{"formula": "ScAlN2", "sg": "#12", "xc": "PBE", "remark": "doubtful: it includes the strain energy of another functional's geometry", "heat of formation [eV per atom]": -1.52}
{"formula": "TaNbV2O10", "sg": "#6", "xc": "PBEsol", "remark": "doubtful: it relaxed to a cell whose proportions differ from the given one's by over 8%", "atomic volume [Å3/atom]": 15.4}
{"formula": "Ta2Nb2As4SbP3", "sg": "Cm", "xc": "PBEsol", "mixing enthalpy with respect to Cm TaNbAs2P2 and Cm TaNbAs2Sb2 [meV per atom]": 15.21}
{"formula": "Sb2Se3", "sg": "#62", "case": "free-standing 2D crystal, 2 layers", "xc": "PBE+D3(BJ)", "conduction band minimum below the vacuum level [eV]": 4.22, "measured": "Sb2Se3 (Pnma): electron affinity = 4.15 eV"}
{"formula": "TiIrO4(100) slab", "sg": "#65", "case": "12.8 Å film", "xc": "rev-vdW-DF2+U", "workfunction [eV]": 6.13}
{"formula": "InAl3As4", "sg": "#38", "case": "neutral In antisite on the As site (InAs) (next to 4 Al), 32-atom cell, from the pure elements", "xc": "MACE-MPA-0 (machine-learned potential)", "formation energy E_f [eV]": 2.19}
{"formula": "NiSi2", "sg": "P-3m1", "case": "(11-20) surface, 5.7 Å film", "xc": "PBE", "remark": "doubtful", "electronic DOS in a window of about ±0.2 eV centered on the Fermi energy [states/eV per atom]": 0.293}
{"formula": "bcc Fe", "sg": "#229", "case": "substitutional Mo atom (MoFe), 1 in 32", "xc": "PBEsol", "remark": "doubtful", "energy of substitution [eV]": 0.06}
{"formula": "cubic Laves phase HfV2", "xc": "rSCAN", "electronic DOS in a window of about ±0.4 eV centered on the Fermi energy [states/eV per atom]": 2.100}
{"formula": "Li2NiW2O8", "sg": "#2", "case": "neutral W vacancy (VW), 26-atom cell", "xc": "PBE", "average outward displacement of the defect's nearest neighbors [Å]": 0.289, "greatest distance moved by any host atom [Å]": 0.455}
{"formula": "TiWNi4(100) slab", "sg": "#12", "case": "11.7 Å film", "xc": "WC", "workfunction [eV]": 4.34}
{"formula": "Pb2NiWO6", "sg": "#225", "xc": "r2SCAN", "atomic volume [Å3/atom]": 12.5}
{"formula": "MoP", "sg": "#156", "case": "neutral P antisite on the Mo site (PMo), 36-atom cell", "xc": "PBE", "electronic DOS in a window of about ±0.4 eV centered on the Fermi energy [states/eV per atom]": 0.425}
{"formula": "WRuO4", "sg": "Cmmm", "xc": "PBEsol", "a [Å]": 6.763, "length of lattice vector b [Å]": 6.841, "length of lattice vector c [Å]": 2.775, "theoretical density [g/cc]": 9.026, "nearest-neighbor distance averaged over all atoms [Å]": 1.957, "shortest interatomic contact [Å]": 1.922}
{"formula": "Hf2Ti2NbN5", "sg": "R3m", "xc": "LDA", "electronic DOS in a window of about ±0.4 eV centered on the Fermi energy [states/eV per atom]": 0.370}
{"formula": "La4Se3O4", "sg": "Amm2", "case": "neutral Se vacancy (5-fold site), 33-atom cell", "xc": "HSE06@PBE", "calculated width of the largest electronic gap close to EF [eV]": 1.635, "calculated gap between the highest occupied and lowest unoccupied levels [eV]": 1.635, "measured": "undoped La4Se3O4 (Amm2): band gap = 1.89 eV (diffuse reflectance)"}
{"formula": "ZrTiPt2Si2", "sg": "Pmn21", "case": "(100) surface, 7.7 Å film", "xc": "r2SCAN", "specific surface energy [J m⁻²]": 2.37}
{"formula": "Hg2SeTe", "sg": "P3m1", "case": "(11-20) surface, 9.1 Å film", "xc": "HSEsol", "calculated min. direct gap [eV]": 1.297}
{"formula": "AuInSn", "sg": "#166", "xc": "r2SCAN", "atomic volume [Å3/atom]": 24.4}
{"formula": "NbAs2", "sg": "C2/m", "case": "neutral Nb interstitial, 36-atom cell, As-rich", "xc": "PBE", "remark": "doubtful", "formation energy E_f [eV]": 3.91}
{"formula": "Janus SnSSe", "sg": "P3m1", "xc": "PBE+D3(BJ)", "hole effective mass (harmonic mean over directions) [m_0]": 0.690}
{"formula": "trigonal Cs3Sb2Cl9", "sg": "#150", "case": "neutral O in an interstitial position (O_i), 28-atom cell, from the pure elements", "xc": "SevenNet-0+D3(BJ) (machine-learned potential)", "formation energy E_f [eV]": 0.56}
{"formula": "Ga5AsSb4", "sg": "#8", "xc": "PET-OMat-S (machine-learned potential)", "shear modulus (VRH average) [GPa]": 29.67, "Young's modulus (Voigt–Reuss–Hill average) [GPa]": 73.29, "Voigt-Reuss-Hill Poisson ratio ν_VRH": 0.235, "theoretical Vickers hardness (Hv, empirical model) [GPa]": 4.481, "aggregate compressional wave velocity VP [km s⁻¹]": 4.032, "isotropic aggregate VS [km s⁻¹]": 2.373}
{"formula": "Fe2CoNi2", "sg": "Imm2", "xc": "EAM (force field)", "bulk modulus [GPa]": 148}